First-principles data

HSE06@PBE predicts that the zinc-blende ZnS (110) surface (7.6 Å film) has an electron affinity (EA) of 3.20 eV. Experiment gives it an electron affinity of 3.8 eV ((110) face, photoemission ionisation energy minus band gap).

GGA-PBEsol predicts that the (110) surface of AgGaTe2 (I-42d) (6.7 Å film) has an E_vac − E_VBM of 5.27 eV.